DFT results

Crystal; Space group; Theory; Result; lab value
La2ThTaO6Cl3; Pm; r²SCAN; "shortest Ta–O bond length 1.98 Å; shortest Th–O bond length 2.29 Å; shortest La–O bond length 2.41 Å; shortest La–Cl bond length 2.96 Å; shortest Th–Cl bond length 3.04 Å"; -
CsRb4CuP2; P6_3/mmc, no. 194; HSE06; calculated band gap Eg 0.87 eV; -
Co2Pd3; R-3m, no. 166; r²SCAN; "volume-normalised absorption cross-section of a small spherical particle in water over 400–700 nm 14 μm²/μm³; volume-normalised absorption cross-section of a small spherical particle in water over 700–1350 nm 2.8 μm²/μm³"; -
Ba2MgAu4Sn3; P-4m2, no. 115; r²SCAN; "spectral extent of optical hyperbolicity 0.00 eV; mean imaginary part of the interband dielectric function from 800 to 2500 nm 25"; -
La2MgZn3In4; P-4m2, no. 115; r²SCAN; "interband part of Im ε(ω) at a photon energy of 3 eV 16; interband part of Im ε(ω) at a photon energy of 5 eV 5.6"; -
Ag7ZnGa2Sn2; Cmmm, no. 65; r²SCAN; calculated band gap Eg 0.00 eV; -
Na2HgMnBr6; R3; r2SCAN+U+rVV10; "electron effective mass in the ab plane 0.56 m_e; electron effective mass along the c axis 0.44 m_e"; -
CuMn3Cr8S16; R3m, no. 160; r²SCAN; calculated band gap Eg 0.00 eV; -
Ba8Au3Si43; R32, no. 155; r²SCAN; density of states at the Fermi energy including spin-orbit interaction 0.37 per eV per atom; -
Zr2ON2; P1, no. 1; r2SCAN + spin-orbit coupling; "valence-band spin splitting Δv 17 meV; energy separation of the spin-split conduction bands 0.00 meV"; -
La2RhAs2; P6_3/mmc, no. 194; r2SCAN+rVV10; "unscreened free-carrier plasma energy ħω_p 2.83 eV; minimum Drude plasma frequency over polarization directions 0.73 eV; lowest plasmon energy ħω_pl 13.28 eV; absorptance averaged over the solar spectrum in the opaque limit 57 %; visible transmittance T_vis at a film thickness of 10 nm 42 %; spectral extent of optical hyperbolicity 0.15 eV"; -
plutonium(IV) selenite (Pu(SeO3)2); P2_1/c, no. 14; r2SCAN shifted to the HSE06 gap; "refractive index in the long-wavelength limit 2.03; high-frequency dielectric constant ε∞ 4.13; refractive index at a wavelength of 589 nm 2.12; long-wavelength Δn 0.086; birefringence at a wavelength of 589 nm 0.101; Abbe coefficient 12"; -
Nb2PtAu; I4/mmm; r²SCAN; "avg. Bader charge (Nb) 1.05 e; avg. Bader charge (Pt) -1.13 e; avg. Bader charge (Au) -0.97 e"; -
K2AgSrCl5; Cmc21; r2SCAN+rVV10; calculated band gap Eg 3.53 eV; -
BaSrLaBiO6; P-1, no. 2; r²SCAN; "G-modulus 50.6 GPa; Young's modulus 133 GPa; Poisson ratio (ν) 0.31; crystallographic density Dx 6.73 g/cc; modulus of hydrostatic compression 116 GPa; universal elastic anisotropy index 0.27"; -
Ba5GeSi2; I4/mcm, no. 140; r²SCAN; "G-modulus 15.5 GPa; Young's modulus 38.7 GPa; Poisson ratio (ν) 0.25; crystallographic density Dx 4.49 g/cc; modulus of hydrostatic compression 25.7 GPa; universal elastic anisotropy index 0.19"; -
Y3MgAl; Cmcm, no. 63; r²SCAN; "C11 108 GPa; C12 42.4 GPa; C13 8.4 GPa; C22 71.4 GPa; C23 38.7 GPa; C33 110 GPa"; -
Zr6Ni2N; C2/m, no. 12; r²SCAN; "volume-normalised absorption cross-section of a small spherical particle in water over 400–700 nm 16 μm²/μm³; volume-normalised absorption cross-section of a small spherical particle in water over 700–1350 nm 4.6 μm²/μm³"; -
antimony sulfobromide (SbSBr); Pnma, no. 62; r2SCAN+rVV10 shifted to the HSE06 gap; "calculated E_onset − Eg 0.24 eV; direct optical absorption onset E_onset at 10 μm⁻¹ 2.99 eV; direct contribution to the absorption coefficient at 589 nm 0.00 per μm; photovoltaic efficiency limit of a 0.5 μm film from direct optical transitions 8.9 %"; -
Li4HP5O15; P-1, no. 2; r²SCAN; electron effective mass 0.58 m_e; -
strontium zinc niobate (Sr3ZnNb2O9); P-3m1, no. 164; r²SCAN; "electron effective mass in the ab plane 0.84 m_e; electron effective mass along the c axis 1.4 m_e"; -
Ba2BiGaO6; Fm-3m, no. 225; r²SCAN; "C11 216 GPa; C12 96.9 GPa; C44 99.1 GPa"; -
SrCaCu2Ge2; P-3m1, no. 164; r²SCAN; "volume-normalised absorption cross-section of a small spherical particle in water over 400–700 nm 37 μm²/μm³; volume-normalised absorption cross-section of a small spherical particle in water over 700–1350 nm 5.1 μm²/μm³"; -
Co2VSi; P4/mmm, no. 123; r²SCAN; "unscreened free-carrier plasma energy ħω_p 4.28 eV; minimum Drude plasma frequency over polarization directions 4.15 eV; lowest plasmon energy ħω_pl 21.53 eV; absorptance averaged over the solar spectrum in the opaque limit 43 %; visible transmittance T_vis at a film thickness of 10 nm 15 %; spectral extent of optical hyperbolicity 0.00 eV"; -
YbSbI6; C2, no. 5; HSE06; maximum magnitude of the atomic-sphere moment μ(Yb) 0.96 μ_B; -
PbTi3O7; P2_1/m, no. 11; r²SCAN; "avg. Bader charge (Pb) 1.46 e; avg. Bader charge (Ti) 2.34 e; avg. Bader charge (O) -1.21 e"; -
Pr2Re3B6; C2/c; r²SCAN; mean atomic volume 12.6 Å³/atom; volume 12.39 Å³/atom (diffraction)
C15H14O3; Pc; r2SCAN+rVV10; "calculated volume deformation potential of the minimum direct band gap 1.76 eV; modulus of hydrostatic compression 13.0 GPa"; -
Ag2Mn(BO3)2; R-3; r2SCAN+U; maximum sphere-projected spin moment 2.70 μ_B; -
Sr2SnN; Cmcm; r2SCAN+rVV10; "avg. Bader charge (Sr) 1.35 e; avg. Bader charge (Sn) -0.76 e; avg. Bader charge (N) -1.94 e"; -
ZrAl; Pbcm, no. 57; r²SCAN; resistivity–mean free path product along the worst axis 42.0 ×10⁻¹⁶ Ω m²; -
SrMnGe2; P2_1/m, no. 11; r²SCAN; bulk modulus 55 GPa; -